Computed values

| compound | symmetry | system | theory | calculated lowest direct bandgap [eV] | experiment |
|---|---|---|---|---|---|
| rhombohedral perovskite potassium niobate | - | - | PBEsol | 3.050 | - |
| MgZnS2 | I-42d | at 4 GPa | HSE06 | 4.200 | - |
| tetragonal AgCu$_2$PS$_4$ | I$\bar{4}$2m | - | optPBE-vdW | 1.104 | - |
| rhombohedral ordered Ga$_{0.4}$Al$_{0.6}$N | R3m | under biaxial strain of -1.2% in the (0001) plane | mBJ | 3.962 | Ga0.4Al0.6N (alloy, wurtzite, P63mc): band gap 4.72 eV (film, 295 K, optical transmission) |
| Be2Zn3SSe4 | R3m | - | M06-SX | 3.264 | - |
| rhombohedral tungsten dioxide | R3m | - | optB88-vdW | 1.450 | - |
| monoclinic ordered Ba$_{0.125}$Sr$_{0.875}$Ge$_2$ | Pm | same cell size and shape as BaSr$_7$Si$_{16}$ | PBEsol | 0.452 | - |
| rhombohedral gallium oxide | R$\bar{3}$ | - | GLLB-SC | 5.184 | Ga2O3 (β, C2/m): smallest direct gap 4.9 eV (ARPES) |